Within DFT-PBEsol, MgZn2Te3 in I-4m2 is found to have an average volume per atom of 30 Å^3/atom. Within DFT (LDA), Fe4PtPdNi2 in Cmmm is found to have an average volume per atom of 12 Å^3/atom. IrRuNi4Al6 in I4mm was studied in optB88-vdW, where its average volume per atom equals 13 Å^3/atom. Within DFT-r2SCAN, MnP-type IrSi in Pnma (+4.5% uniaxial strain along [010]) is found to have an average volume per atom of 14 Å^3/atom. Experiment gives unstrained IrSi (Pnma) a volume of 13.99 Å³/atom (diffraction). Zr2VAg in P4/mmm was studied in DFT-PBEsol, where its average volume per atom equals 19 Å^3/atom. Within DFT-r2SCAN, Ca2LaPt2PdGa3 in Amm2 (at 3 GPa) is found to have an average volume per atom of 20 Å^3/atom. Within rev-vdW-DF2, POCl3 in Pmn21 (at 4.5 GPa) is found to have an average volume per atom of 21 Å^3/atom. K2ZrTiO6 in Cm (+0.8% uniaxial strain along [100]) was studied in DFT-PBEsol, where its average volume per atom equals 13 Å^3/atom. Sc3NiGa2Al3 in P-62m was studied in DFT-PBEsol, where its average volume per atom equals 17 Å^3/atom. MgAs2O6 in P-31m was studied in PBEsol+D3, where its average volume per atom equals 10 Å^3/atom. Within DFT-PBEsol, GaAl3P3As in R3m is found to have an average volume per atom of 21 Å^3/atom. CrB-type tantalum monoboride was studied in DFT-r2SCAN, where its average volume per atom equals 11 Å^3/atom. When it is measured, the volume is 11.21 Å³/atom (diffraction).